DFT results

Within r2SCAN, InAlO3 [R-3c] is found to have a theoretical min. direct gap of 2.806 eV. Within r2SCAN, trigonal NaSbTe₂ [P3m1] is found to have a theoretical min. direct gap of 0.551 eV. Experiment gives NaSbTe2 (alloy, Fm-3m) a band gap of 0.47 eV.